First-principles data

r²SCAN run on Mn₂Ba₄O₇ (space group Cmce) finished: volume = 16.2 Å³ per atom
r²SCAN run on Co₂₁Ta₂B₆ (space group Fm3̄m) finished: energy of formation = -0.20 eV per atom
r2SCAN+rVV10 run on HgTe3 (space group Im-3m), (211) surface finished: surface energy = 0.38 J/m²
r²SCAN run on La₈Ge₁₀Si₈O₁₃ (space group P3̄m1) finished: static permittivity = 17.3
r2SCAN+U run on AuCoO₂ (space group P6₃/mmc) finished: calculated least direct gap = 1.55 eV
HSE06 run on GaRa₃N₃ (space group Pnma) finished: calculated band gap = 1.03 eV
HSE06 run on anatase-type tin dioxide (space group I4₁/amd) finished: calculated band gap = 3.39 eV [measured: SnO2 (P42/mnm): band gap = 3.5 eV (approximate)]
HSE06 with spin-orbit coupling run on GaSiSe (space group R-3m) finished: calculated band gap = 1.54 eV
r²SCAN run on MgSi12C12 (space group P3m1), temperature: 300 finished: lattice thermal conductivity along c at 300 K by the Boltzmann equation in r2SCAN = 57.76 W/(m K)
r2SCAN+rVV10 run on SnZn₃Cs₂Te₆ (space group C2/c) finished: volume = 36.4 Å³ per atom
r²SCAN run on AlCoSi (011) (space group Aea2), without spin polarization finished: surface energy = 1.83 J/m²
r2SCANh run on Sm₄Si₂O₇Te₃ (space group I4₁/amd) finished: electronic permittivity = 5.90, lowest optical vibration at Γ = 22 cm⁻¹, highest vibration at Γ, with the longitudinal shift = 984 cm⁻¹
r2SCAN+U run on hexagonal strontium nickelate finished: energy of formation = -1.85 eV per atom
r2SCAN with independent particles and G0W0's gap, at long wavelengths run on Sn₁₆O₃₁ (space group Fmm2), gap: G0W0, wavelength: 589, thickness: 500 finished: long-wave refractive index by independent particles = 2.09, long-wave birefringence by independent particles = 0.151
r2SCAN+rVV10 run on Mo₃TlTe₃ (space group P6₃/m) finished: volume = 25.8 Å³ per atom [measured: volume = 25.20 Å³/atom (diffraction)]
r²SCAN run on HoYO2(O2) (space group Cm) finished: bulk modulus = 156 GPa